| Formula | Symmetry | Case | measured | Method | Result |
|---|---|---|---|---|---|
| Al4Cr3Sn6 | Ama2, No. 40 | - | - | DFT (PBE) | unit cell dimension a 8.752 Å; cell length b 14.32 Å; length of lattice vector c 8.223 Å |
| CdI2-type I2Mg | - | +1% equibiaxial strain in (0001) | unstrained I2Mg (CdI2 type, P-3m1): a = 4.14, c = 6.9 Å; unstrained I2Mg (P-3m1): density 4.43 g/cm³ (observed density) | PBE+D3(BJ) | unit cell dimension a 4.162 Å; length of lattice vector c 6.787 Å; crystallographic density Dx 4.535 g/cc; ⟨dNN⟩ 2.922 Å; minimum first-shell coordination distance d_min of I 2.922 Å; longest I bond length in the first coordination shell 2.922 Å |
| wurtzite MgTe | P63mc | - | a = 4.52, c = 7.33 Å (wurtzite), density 3.85 g/cm³ (wurtzite) | DFT (PBEsol) | unit cell dimension a 4.562 Å; length of lattice vector c 7.414 Å; crystallographic density Dx 3.775 g/cc; ⟨dNN⟩ 2.788 Å; shortest distance between magnesium and a neighbouring atom 2.788 Å |
| YMn12B6 | R-3m | - | - | DFT (PBE) | unit cell dimension a 9.536 Å; length of lattice vector c 7.462 Å |
| ordered Hf0.25Zr0.75N | Cmmm, No. 65 | - | - | DFT (PBE) | unit cell dimension a 6.482 Å; cell length b 9.166 Å; length of lattice vector c 3.238 Å; crystallographic density Dx 8.773 g/cc; ⟨dNN⟩ 2.273 Å; minimum first-shell coordination distance d_min of Zr 2.291 Å |
| Co6Li3PdTi3 | P63/mmc, No. 194 | - | - | DFT (PBE) | unit cell dimension a 4.739 Å; length of lattice vector c 17.55 Å |
| LaNa2O4Y | C2/m, No. 12 | uniaxial strain ε = -1% along [100] | - | r2SCAN meta-GGA | unit cell dimension a 11.08 Å; cell length b 3.514 Å; length of lattice vector c 6.171 Å; crystallographic density Dx 4.737 g/cc; ⟨dNN⟩ 2.353 Å; minimum first-shell coordination distance d_min of La 2.413 Å |
| GeMoSi5W2 | Cm, No. 8 | -0.75% equibiaxial strain in (001) | - | DFT (PBE) | unit cell dimension a 12.06 Å; cell length b 4.557 Å; length of lattice vector c 4.598 Å; crystallographic density Dx 9.054 g/cc; ⟨dNN⟩ 2.604 Å; minimum first-shell coordination distance d_min of Si 2.584 Å |
| GeSi5N8 | R-3m | - | - | DFT (PBE) | unit cell dimension a 5.561 Å; length of lattice vector c 13.69 Å; crystallographic density Dx 4.418 g/cc; ⟨dNN⟩ 1.828 Å; minimum first-shell coordination distance d_min of Ge 1.965 Å; longest Ge bond length in the first coordination shell 1.965 Å |
| Cd2PtZn | P4/mmm, No. 123 | uniaxial strain ε = -1% along [001] | - | DFT (PBEsol) | unit cell dimension a 3.500 Å; length of lattice vector c 5.604 Å; crystallographic density Dx 11.74 g/cc; ⟨dNN⟩ 2.789 Å; minimum first-shell coordination distance d_min of Pt 2.802 Å; longest Pt bond length in the first coordination shell 2.838 Å |
| HfN3TiZr | C2/m, No. 12 | -0.5% equibiaxial strain in (001) | - | r2SCAN meta-GGA | unit cell dimension a 11.94 Å; cell length b 3.080 Å; length of lattice vector c 7.581 Å; crystallographic density Dx 9.033 g/cc; ⟨dNN⟩ 2.196 Å; minimum first-shell coordination distance d_min of Zr 2.234 Å |
| S2Se2VW | P3m1, No. 156 | - | - | rev-vdW-DF2 | unit cell dimension a 3.238 Å; length of lattice vector c 12.46 Å; crystallographic density Dx 6.706 g/cc; ⟨dNN⟩ 2.428 Å; minimum first-shell coordination distance d_min of W 2.421 Å; longest W bond length in the first coordination shell 2.542 Å |
| CIn2Te | R3m, No. 160 | - | - | DFT (PBEsol) | unit cell dimension a 3.947 Å; length of lattice vector c 21.69 Å; crystallographic density Dx 6.287 g/cc; ⟨dNN⟩ 2.362 Å; minimum first-shell coordination distance d_min of In 2.173 Å; longest In bond length in the first coordination shell 2.304 Å |
| ordered NiGe0.5Si0.5 | Pmn21, No. 31 | - | - | DFT (PBEsol) | unit cell dimension a 3.372 Å; cell length b 5.251 Å; length of lattice vector c 5.634 Å; crystallographic density Dx 7.262 g/cc; ⟨dNN⟩ 2.295 Å |
| N5Nb2Ti2Zr | Imm2, No. 44 | - | - | DFT (PBE) | unit cell dimension a 3.092 Å; cell length b 4.403 Å; length of lattice vector c 15.60 Å; crystallographic density Dx 6.928 g/cc; ⟨dNN⟩ 2.161 Å |
| COV2 | R-3m, No. 166 | -1.5% equibiaxial strain in (0001) | - | DFT (PBEsol) | unit cell dimension a 2.881 Å; length of lattice vector c 14.77 Å; crystallographic density Dx 6.094 g/cc; ⟨dNN⟩ 2.021 Å; minimum first-shell coordination distance d_min of O 2.182 Å; longest O bond length in the first coordination shell 2.182 Å |
| GaRu3 | Fm-3m, No. 225 | - | - | DFT (PBEsol) | unit cell dimension a 6.024 Å; crystallographic density Dx 11.33 g/cc; ⟨dNN⟩ 2.609 Å |
| FeNi | P4mm, No. 99 | initialized in the P4mm phase | FeNi (tetrataenite, P4/mmm): density 8.275 g/cm³ (calculated from cell) | DFT (PBE) | unit cell dimension a 2.506 Å; length of lattice vector c 10.88 Å; crystallographic density Dx 8.357 g/cc; ⟨dNN⟩ 2.505 Å; shortest distance between nickel and a neighbouring atom 2.505 Å |
| Hf3P2S3 | P-62m, No. 189 | -4.5% equibiaxial strain in (0001) | - | DFT (PBE) | unit cell dimension a 6.786 Å; length of lattice vector c 3.651 Å; crystallographic density Dx 7.909 g/cc; ⟨dNN⟩ 2.486 Å; minimum first-shell coordination distance d_min of Hf 2.397 Å; longest Hf bond length in the first coordination shell 2.753 Å |
| Al5CuNi2Ru2 | P2/m, No. 10 | - | - | DFT (PBEsol) | unit cell dimension a 6.370 Å; cell length b 3.013 Å; length of lattice vector c 6.543 Å; crystallographic density Dx 6.856 g/cc; ⟨dNN⟩ 2.510 Å; β (conventional cell) 92.68 degrees |
| AlCa2O6Ta | I4/m, No. 87 | - | - | DFT-LDA | unit cell dimension a 5.302 Å; length of lattice vector c 7.667 Å; crystallographic density Dx 5.918 g/cc; ⟨dNN⟩ 1.991 Å; minimum first-shell coordination distance d_min of Al 1.872 Å; longest Al bond length in the first coordination shell 1.883 Å |
| HgV2P4O14 | P-1 | -3% biaxial strain in the (010) plane | HgV2P4O14 (P-1): a = 4.848, b = 6.892, c = 8.077 Å (single crystal, single-crystal X-ray diffraction, on the paper's own axes) | r2SCAN meta-GGA | unit cell dimension a 4.689 Å; cell length b 7.090 Å; length of lattice vector c 7.802 Å; crystallographic density Dx 4.365 g/cc; ⟨dNN⟩ 1.592 Å; minimum first-shell coordination distance d_min of V 1.921 Å |
| GeIr3PdSi | Pmma, No. 51 | - | - | DFT (PBE) | unit cell dimension a 5.501 Å; cell length b 3.894 Å; length of lattice vector c 8.171 Å; crystallographic density Dx 14.87 g/cc; ⟨dNN⟩ 2.501 Å; minimum first-shell coordination distance d_min of Ge 2.477 Å |
| ordered Ge0.75Sn0.25 | P-3m1, No. 164 | +0.8% equibiaxial strain in (0001) | - | DFT (PBEsol) | unit cell dimension a 4.195 Å; length of lattice vector c 13.63 Å; crystallographic density Dx 5.383 g/cc; ⟨dNN⟩ 2.505 Å; minimum first-shell coordination distance d_min of Sn 2.603 Å; longest Sn bond length in the first coordination shell 2.810 Å |
| IrPdSi4Ti2 | Pm, No. 6 | - | - | DFT (PBEsol) | unit cell dimension a 4.692 Å; cell length b 3.771 Å; length of lattice vector c 6.412 Å; crystallographic density Dx 7.419 g/cc; ⟨dNN⟩ 2.412 Å; β (conventional cell) 91.46 degrees |
| O6Sr2TiZr | Pmm2, No. 25 | pressure: 4 GPa | - | r2SCAN meta-GGA | unit cell dimension a 4.014 Å; cell length b 7.950 Å; length of lattice vector c 4.064 Å; crystallographic density Dx 5.254 g/cc; ⟨dNN⟩ 2.090 Å; minimum first-shell coordination distance d_min of Sr 2.690 Å |
| Fe3CoTe4 | P-4m2 | - | - | rev-vdW-DF2 | unit cell dimension a 3.681 Å; length of lattice vector c 12.55 Å; crystallographic density Dx 7.191 g/cc; ⟨dNN⟩ 2.528 Å; minimum first-shell coordination distance d_min of Te 2.479 Å; longest Te bond length in the first coordination shell 2.577 Å |
| Br5Cl3HfTi | P1, No. 1 | +3% equibiaxial strain in (001) | - | PBE+D3(BJ) | unit cell dimension a 6.387 Å; cell length b 6.550 Å; length of lattice vector c 7.510 Å; crystallographic density Dx 4.013 g/cc; ⟨dNN⟩ 2.421 Å; minimum first-shell coordination distance d_min of Cl 2.191 Å |
| bcc Fe | - | - | a = 2.86 Å (α, bcc, 293 K), density 7.87 g/cm³ (α, bcc, 298 K) | DFT (PBE) | unit cell dimension a 2.832 Å; crystallographic density Dx 8.165 g/cc; ⟨dNN⟩ 2.453 Å |
| FeNiSi2O6 | R-3 | -1% biaxial strain in the (0001) plane | - | DFT (PBE) | unit cell dimension a 4.995 Å; length of lattice vector c 14.94 Å; crystallographic density Dx 4.117 g/cc; ⟨dNN⟩ 1.699 Å; minimum first-shell coordination distance d_min of Ni 2.102 Å; longest Ni bond length in the first coordination shell 2.102 Å |
| hexagonal-diamond Ge | - | +2.4% equibiaxial strain in (0001) | Ge (P63/mmc): a = 3.986, c = 6.577 Å (nanostructure, synchrotron X-ray diffraction); unstrained Ge (cubic, Fd-3m): density 5.323 g/cm³ (298 K) | DFT (PBEsol) | unit cell dimension a 4.102 Å; length of lattice vector c 6.559 Å; crystallographic density Dx 5.046 g/cc; ⟨dNN⟩ 2.483 Å; minimum first-shell coordination distance d_min of Ge 2.483 Å; longest Ge bond length in the first coordination shell 2.499 Å |
| WMo2N3 | C2/m | +1.2% uniaxial strain along [001] | - | DFT (PBEsol) | unit cell dimension a 14.66 Å; cell length b 2.817 Å; length of lattice vector c 5.744 Å; crystallographic density Dx 11.70 g/cc; ⟨dNN⟩ 2.162 Å; minimum first-shell coordination distance d_min of W 2.153 Å |